Calculated properties

GAM predicts that CuS2O7 (P-1) (at 3 GPa) has a largest spin moment on one atom of 0.633 μB.

B3LYP predicts that perovskite SrBiO3 (sheared by +2.25% between the [100] and [010] axes) has a computed band gap of 1.85 eV.

LAK gives PtAgCuAl (Pmmm) (sheared by +2.25% between the [010] and [100] axes) a density of states within about 0.2 eV of the Fermi level of 0.341 states/eV per atom and a mean Fermi velocity of 7.723 10⁵ m/s.

PET-OMat-S (machine-learned potential) predicts that KAgH3 (I4/mmm) has a lowest optical phonon at the zone centre (negative if imaginary) of 67.34 cm⁻¹.

PET-OMAD-S (machine-learned potential) gives MgHgTe2 (Pmn21) (+1.5% uniaxial strain along [010]) a volume of 34.1 Å³/atom.

optPBE-vdW predicts that ZrPt4Se8Te2 (P3m1) has a formation energy of -0.51 eV/atom.

HSE06+D3(BJ) gives C9H9ClN2O2 (P-1) (+2.4% (001) biaxial strain) a computed smallest direct gap of 3.558 eV, a hole mass (harmonic mean over directions) of 2.928 m_e, an energy relative to the unstrained cell of 0.511 meV/atom and a mean in-plane stress, positive in tension of 0.319 GPa.

DFT (PBEsol) gives FeCo2B (Pnma) (+1% (100) biaxial strain) a density of states within about 0.4 eV of the Fermi level of 0.940 states/eV per atom, a spin polarisation near the Fermi level of -51.09 %, a largest spin moment on one atom of 2.273 μB, an energy relative to the unstrained cell of 1.261 meV/atom and a mean in-plane stress, positive in tension of 2.245 GPa.

DFT (PBEsol) predicts that Sc5AsO4 (Immm) has a formation energy of -2.50 eV/atom.

r2SCAN meta-GGA predicts that TiMnCoGa (F-43m) (-1.6% biaxial strain in the (001) plane) (remark: doubtful) has a magnetic moment of 1.07 μB/atom.

Measurements on unstrained LiO (P63/mmc) find a density of 2.297 g/cm³. Measurements on unstrained LiO (P63/mmc) find a = 3.183, c = 7.726 Å (diffraction). HSE06 hybrid DFT gives hexagonal lithium peroxide (-0.75% strain applied along the [1-100] axis) a lattice constant a of 3.104 Å, a lattice constant c of 7.615 Å, a density of 2.386 g/cm³, a mean distance to the nearest neighbour of 1.768 Å, a shortest distance from Li to its first shell of neighbours of 1.944 Å and a longest distance from Li to its first shell of neighbours of 2.140 Å.

r2SCAN meta-GGA predicts that Zr6NiGe2 (P-62m) has a formation energy of -0.61 eV/atom.

DFT (PBEsol) predicts that Sc3C2Ge (P63/mmc) (-2.25% (11-20) biaxial strain) has a strain normal to the (11-20) plane of 2.231 %.

As measured, unstrained MgB4 (Pnma) has a volume of 9.04 Å³/atom (diffraction). SevenNet-0 (machine-learned potential) gives magnesium tetraboride (Pnma) (+1.2% (100) biaxial strain) a volume of 9.0 Å³/atom.

rev-vdW-DF2 predicts that LaClAt2 (R3m) has a formation energy of -1.82 eV/atom.

r²SCAN+SOC predicts that ScHf2As (Cmcm) has a density of states within about 0.2 eV of the Fermi level of 0.862 states/eV per atom.

HSE06 hybrid DFT gives Cu4P3S4 (P-1) a computed smallest direct gap of 2.232 eV.

PET-OMAD-S (machine-learned potential) gives LaMgGa4 (P6/mmm) a shear modulus (Hill average) of 29.41 GPa, a Young's modulus (Hill average) of 76.18 GPa, an elastic constant C11 of 96.91 GPa, an elastic constant C12 of 53.42 GPa, an elastic constant C13 of 37.60 GPa and an elastic constant C33 of 106.6 GPa.

DFT (PBEsol) gives TaWMo4CuIr (Pmm2) (+3% biaxial strain in the (010) plane, other dimensions held) an energy relative to the unstrained cell of 50.79 meV/atom and a mean in-plane stress, positive in tension of 16.64 GPa.

SevenNet-0 (machine-learned potential) gives La10Ag8ZnAu (I4/mmm) a bulk modulus of 51 GPa.

DFT (PBEsol) gives Ta2Au2C (R-3m) a bulk modulus of 211 GPa.

GW (G₀W₀@PBE) gives scheelite calcium tungstate (+1.5% strain applied along the [001] axis) a computed smallest direct gap of 6.090 eV.

DFT (PBEsol) predicts that Ni7Si (Fm-3m) (uniaxial ε_[111] = +2.4%, ε_⊥ = 0) has a density of states within about 0.2 eV of the Fermi level of 1.290 states/eV per atom, a spin polarisation near the Fermi level of -64.14 %, a largest spin moment on one atom of 0.615 μB, an energy relative to the unstrained cell of 6.898 meV/atom and a uniaxial stress, positive in tension of 9.146 GPa.

r²SCAN+SOC predicts that SnPb2TeO4Br2 (Amm2) has an electron effective mass of 0.36 m_e.